DFT results

| formula | space group | system | experiment | theory | computed bandgap energy [eV] |
|---|---|---|---|---|---|
| CaIn2O4 (calcium indium oxide) | Cmcm | under biaxial strain of +1.5% in the (100) plane | unstrained CaIn2O4 (orthorhombic, Pnma): band gap 3.88 eV (powder, diffuse reflectance) | rev-vdW-DF2 | 1.71 |
| Cd5SSe4 | R3m | - | - | LDA | 0.39 |
| Pd2CuSn4 | R-3m | under biaxial strain of -0.8% in the (10-10) plane | - | HSE06 | 0.00 |
| Ag2CaSrCl6 | R3 | - | - | DD-RSH-CAM | 6.15 |
| In2Ge2Ga2Te3Se3 | Amm2 | - | - | HISS | 0.00 |
| MgMn2O3 | Immm | constrained to the MgCu2O3 lattice | - | r²SCAN+rVV10 | 0.00 |
| Pb2Mg2STe2Se | Amm2 | - | - | MS0 | 0.00 |
| Ir2ZnGa | Fm-3m | - | - | HSE06 | 0.00 |